{"compound": "gamma-TeO2", "space_group": "P212121", "system": "+2% uniaxial strain along [001]", "method": "HSE", "lattice constant a [angstrom]": 4.474, "unit-cell parameter b [angstrom]": 4.899, "unit-cell parameter c [angstrom]": 9.047, "ρ [g cm⁻³]": 5.346, "average nearest-neighbor distance [angstrom]": 1.862, "d_min(O–first shell) [angstrom]": 1.849, "expt.": "TeO2 (P212121): a = 4.351, b = 4.898, c = 8.576 Å (diffraction, on the paper's own axes); unstrained TeO2 (paratellurite, P41212): density = 5.99 g/cm³ (298 K)"}
{"compound": "Hf4Fe3Co", "space_group": "Pmmm", "method": "GGA-PBEsol", "lattice constant a [angstrom]": 3.094, "unit-cell parameter b [angstrom]": 4.382, "unit-cell parameter c [angstrom]": 8.758, "ρ [g cm⁻³]": 13.15, "average nearest-neighbor distance [angstrom]": 2.676}
{"compound": "silicon tetrafluoride (SiF₄)", "space_group": "C2/c", "method": "HSE06+D3", "lattice constant a [angstrom]": 8.995, "unit-cell parameter b [angstrom]": 4.428, "unit-cell parameter c [angstrom]": 8.499, "ρ [g cm⁻³]": 2.291, "average nearest-neighbor distance [angstrom]": 1.564, "conventional unit-cell parameter β [°]": 117.0, "expt.": "SiF4 (phase not stated): density = 2.133 g/cm³ (90 K)"}
{"compound": "MnFeZn₂", "space_group": "I4/mmm", "system": "at 3 GPa", "method": "r²SCAN", "lattice constant a [angstrom]": 3.706, "ρ [g cm⁻³]": 7.852, "average nearest-neighbor distance [angstrom]": 2.620, "Fe-site bond length averaged over the 12 nearest neighbours [angstrom]": 2.624}
{"compound": "In₃AlN₃As", "space_group": "Pm", "system": "-1.2% biaxial strain in the (100) plane", "method": "r²SCAN", "lattice constant a [angstrom]": 5.918, "unit-cell parameter b [angstrom]": 3.625, "unit-cell parameter c [angstrom]": 6.204, "ρ [g cm⁻³]": 6.095, "average nearest-neighbor distance [angstrom]": 2.085, "d_min(As–first shell) [angstrom]": 2.365}
{"compound": "Th₄N₂Bi₂SO", "space_group": "C222", "system": "+0.5% biaxial strain in the (100) plane", "method": "HSE", "lattice constant a [angstrom]": 5.913, "unit-cell parameter b [angstrom]": 13.29, "unit-cell parameter c [angstrom]": 5.962, "ρ [g cm⁻³]": 10.08, "average nearest-neighbor distance [angstrom]": 2.621, "d_min(N–first shell) [angstrom]": 2.462}
{"compound": "CuAl2-type iron digermanide", "system": "+0.75% uniaxial strain along [001]", "method": "r²SCAN", "lattice constant a [angstrom]": 5.913, "unit-cell parameter c [angstrom]": 4.946, "ρ [g cm⁻³]": 7.725, "average nearest-neighbor distance [angstrom]": 2.528, "d_min(Fe–first shell) [angstrom]": 2.473, "d_max from Fe to its first coordination shell [angstrom]": 2.556, "expt.": "unstrained FeGe2 (tetragonal, I4/mcm): a = 5.9, c = 4.94 Å, density = 7.7 g/cm³"}
{"compound": "In8Al2As8BiSb", "space_group": "Pm", "method": "r²SCAN", "lattice constant a [angstrom]": 7.516, "unit-cell parameter b [angstrom]": 4.354, "unit-cell parameter c [angstrom]": 17.87, "ρ [g cm⁻³]": 5.455, "average nearest-neighbor distance [angstrom]": 2.609, "conventional unit-cell parameter β [°]": 97.97}
{"compound": "LiFeO3", "space_group": "R-3", "method": "r²SCAN", "lattice constant a [angstrom]": 4.823, "unit-cell parameter c [angstrom]": 13.77, "ρ [g cm⁻³]": 3.980, "average nearest-neighbor distance [angstrom]": 1.852}
{"compound": "CsKTl₂Se₄", "space_group": "I422", "system": "I422 order with 100% unlike pairs", "method": "HSE", "lattice constant a [angstrom]": 8.538, "unit-cell parameter c [angstrom]": 7.244, "ρ [g cm⁻³]": 5.639, "average nearest-neighbor distance [angstrom]": 2.918}
{"compound": "carbon dioxide (CO₂)", "space_group": "Pnma", "method": "HSE06+D3", "lattice constant a [angstrom]": 9.186, "unit-cell parameter c [angstrom]": 3.780, "ρ [g cm⁻³]": 1.591, "average nearest-neighbor distance [angstrom]": 1.162, "d_min(C–first shell) [angstrom]": 1.162, "d_max from C to its first coordination shell [angstrom]": 1.163, "expt.": "CO2 (cubic, Pa-3): density = 1.56 g/cm³ (194 K)"}
{"compound": "Zr₅TaSi₄", "space_group": "P4/m", "system": "-1.2% biaxial strain in the (001) plane", "method": "r²SCAN", "lattice constant a [angstrom]": 6.892, "unit-cell parameter c [angstrom]": 3.772, "ρ [g cm⁻³]": 6.946, "average nearest-neighbor distance [angstrom]": 2.599, "d_min(Si–first shell) [angstrom]": 2.411, "d_max from Si to its first coordination shell [angstrom]": 2.848}
{"compound": "K3NiO2", "space_group": "P42/mnm", "system": "-3% biaxial strain in the (110) plane", "method": "GGA-PBEsol", "lattice constant a [angstrom]": 5.971, "unit-cell parameter c [angstrom]": 6.699, "ρ [g cm⁻³]": 2.895, "average nearest-neighbor distance [angstrom]": 2.181, "d_min(O–first shell) [angstrom]": 1.725, "d_max from O to its first coordination shell [angstrom]": 1.752}
{"compound": "TaNb₃Co₄P₄", "space_group": "Pm", "method": "r²SCAN", "lattice constant a [angstrom]": 6.101, "unit-cell parameter b [angstrom]": 3.574, "unit-cell parameter c [angstrom]": 6.908, "ρ [g cm⁻³]": 9.034, "average nearest-neighbor distance [angstrom]": 2.337, "conventional unit-cell parameter β [°]": 90.03}
{"compound": "C12H24N2S2", "space_group": "P-1", "system": "at 3 GPa", "method": "r2SCAN+D3(BJ)", "lattice constant a [angstrom]": 4.235, "unit-cell parameter b [angstrom]": 5.788, "unit-cell parameter c [angstrom]": 13.38, "ρ [g cm⁻³]": 1.444, "average nearest-neighbor distance [angstrom]": 1.123, "d_min(S–first shell) [angstrom]": 1.665}
{"compound": "InPSTe₂", "space_group": "Imm2", "method": "r²SCAN", "lattice constant a [angstrom]": 4.009, "unit-cell parameter b [angstrom]": 5.710, "unit-cell parameter c [angstrom]": 24.45, "ρ [g cm⁻³]": 5.140, "average nearest-neighbor distance [angstrom]": 2.700, "d_min(S–first shell) [angstrom]": 2.608}
{"compound": "Au₆CdBi", "space_group": "Pmm2", "method": "GGA-PBEsol", "lattice constant a [angstrom]": 4.725, "unit-cell parameter b [angstrom]": 6.125, "unit-cell parameter c [angstrom]": 5.171, "ρ [g cm⁻³]": 16.68, "average nearest-neighbor distance [angstrom]": 2.897}
{"compound": "Ru₆PtNi₂", "space_group": "P-3m1", "system": "at 3 GPa", "method": "r²SCAN", "lattice constant a [angstrom]": 2.658, "unit-cell parameter c [angstrom]": 19.25, "ρ [g cm⁻³]": 12.95, "average nearest-neighbor distance [angstrom]": 2.590, "d_min(Ru–first shell) [angstrom]": 2.576, "d_max from Ru to its first coordination shell [angstrom]": 2.789}
{"compound": "MnPtSe₃S", "space_group": "Pm", "system": "spins parallel", "method": "rev-vdW-DF2", "lattice constant a [angstrom]": 5.277, "unit-cell parameter b [angstrom]": 3.614, "unit-cell parameter c [angstrom]": 6.249, "ρ [g cm⁻³]": 7.231, "average nearest-neighbor distance [angstrom]": 2.413}
{"compound": "beta-cristobalite SiO2", "space_group": "I-42d", "method": "HSE", "lattice constant a [angstrom]": 5.017, "unit-cell parameter c [angstrom]": 7.327, "ρ [g cm⁻³]": 2.164, "average nearest-neighbor distance [angstrom]": 1.610, "expt.": "a = 5.07, c = 7.17 Å (β-cristobalite); SiO2 (tridymite, orthorhombic): density = 2.27 g/cm³"}
{"compound": "IrSn4", "space_group": "Ccce", "system": "-3.6% biaxial strain in the (010) plane", "method": "r²SCAN", "lattice constant a [angstrom]": 6.122, "unit-cell parameter b [angstrom]": 11.93, "unit-cell parameter c [angstrom]": 6.077, "ρ [g cm⁻³]": 9.988, "average nearest-neighbor distance [angstrom]": 2.731, "d_min(Ir–first shell) [angstrom]": 2.731}
{"compound": "VPd3", "space_group": "P63/mmc", "method": "GGA-PBEsol", "lattice constant a [angstrom]": 5.424, "unit-cell parameter c [angstrom]": 4.417, "ρ [g cm⁻³]": 10.93, "average nearest-neighbor distance [angstrom]": 2.677, "d_min(Pd–first shell) [angstrom]": 2.671, "d_max from Pd to its first coordination shell [angstrom]": 2.753}
{"compound": "Ca₃PdGa₃Ge₂", "space_group": "P-62m", "system": "+2% biaxial strain in the (0001) plane", "method": "r²SCAN", "lattice constant a [angstrom]": 7.105, "unit-cell parameter c [angstrom]": 4.304, "ρ [g cm⁻³]": 5.128, "average nearest-neighbor distance [angstrom]": 2.824, "d_min(Ca–first shell) [angstrom]": 2.987, "d_max from Ca to its first coordination shell [angstrom]": 3.685}
{"compound": "Hf₃S₅Te", "space_group": "P3m1", "method": "r2SCAN+D3(BJ)", "lattice constant a [angstrom]": 3.667, "unit-cell parameter c [angstrom]": 18.14, "ρ [g cm⁻³]": 6.472, "average nearest-neighbor distance [angstrom]": 2.572, "d_min(S–first shell) [angstrom]": 2.505, "d_max from S to its first coordination shell [angstrom]": 2.549}
{"compound": "C10H10O2S2", "space_group": "C2/c", "method": "HSE06+D3", "lattice constant a [angstrom]": 22.39, "unit-cell parameter b [angstrom]": 5.290, "unit-cell parameter c [angstrom]": 9.118, "ρ [g cm⁻³]": 1.486, "average nearest-neighbor distance [angstrom]": 1.180, "conventional unit-cell parameter β [°]": 110.4, "expt.": "a = 22.175, b = 5.392, c = 9.083 Å (single crystal, 153 K, single-crystal X-ray diffraction, on the paper's own axes)"}
{"compound": "Ag₄Fe₂Sn₂Se₇S", "space_group": "Pm", "system": "at 2 GPa", "method": "r²SCAN", "lattice constant a [angstrom]": 6.819, "unit-cell parameter b [angstrom]": 8.078, "unit-cell parameter c [angstrom]": 7.241, "ρ [g cm⁻³]": 5.685, "average nearest-neighbor distance [angstrom]": 2.436, "d_min(S–first shell) [angstrom]": 2.294}
{"compound": "TiS", "space_group": "P-6m2", "system": "at 4 GPa", "method": "r²SCAN", "lattice constant a [angstrom]": 3.235, "unit-cell parameter c [angstrom]": 3.197, "ρ [g cm⁻³]": 4.581, "average nearest-neighbor distance [angstrom]": 2.458, "d_min(S–first shell) [angstrom]": 2.458, "d_max from S to its first coordination shell [angstrom]": 2.458, "expt.": "TiS (P-6m2) at ambient pressure: a = 3.287, c = 3.21 Å (powder); TiS (P63/mmc) at ambient pressure: density = 4.46 g/cm³"}
{"compound": "Ni3Sn4", "space_group": "C2/m", "system": "-3.6% uniaxial strain along [100]", "method": "r²SCAN", "lattice constant a [angstrom]": 11.74, "unit-cell parameter b [angstrom]": 4.108, "unit-cell parameter c [angstrom]": 5.251, "ρ [g cm⁻³]": 8.847, "average nearest-neighbor distance [angstrom]": 2.573, "d_min(Sn–first shell) [angstrom]": 2.495, "expt.": "Ni3Sn4 (C2/m): a = 12.214, b = 4.06, c = 5.219 Å (diffraction, on the paper's own axes); unstrained Ni3Sn4 (C2/m): density = 8.64 g/cm³"}
{"compound": "EuCuSF", "space_group": "P4/nmm", "method": "GGA-PBEsol", "lattice constant a [angstrom]": 3.834, "unit-cell parameter c [angstrom]": 8.467, "ρ [g cm⁻³]": 7.112, "average nearest-neighbor distance [angstrom]": 2.415, "d_min(S–first shell) [angstrom]": 2.386, "d_max from S to its first coordination shell [angstrom]": 2.386, "expt.": "a = 3.947, c = 8.643 Å"}
{"compound": "MgAgAlSe₃", "space_group": "Cm", "method": "HSE", "lattice constant a [angstrom]": 13.78, "unit-cell parameter b [angstrom]": 4.062, "unit-cell parameter c [angstrom]": 6.030, "ρ [g cm⁻³]": 4.327, "average nearest-neighbor distance [angstrom]": 2.451, "conventional unit-cell parameter β [°]": 115.8}
{"compound": "Ti₂TaNbCo₄Al₄", "space_group": "Cm", "system": "+1.5% biaxial strain in the (001) plane", "method": "r²SCAN", "lattice constant a [angstrom]": 5.946, "unit-cell parameter b [angstrom]": 8.635, "unit-cell parameter c [angstrom]": 6.701, "ρ [g cm⁻³]": 7.061, "average nearest-neighbor distance [angstrom]": 2.482, "d_min(Ta–first shell) [angstrom]": 2.607}
{"compound": "Sc₄RhPd₂Ga", "space_group": "R-3m", "method": "r²SCAN", "lattice constant a [angstrom]": 4.656, "unit-cell parameter c [angstrom]": 22.87, "ρ [g cm⁻³]": 6.558, "average nearest-neighbor distance [angstrom]": 2.808}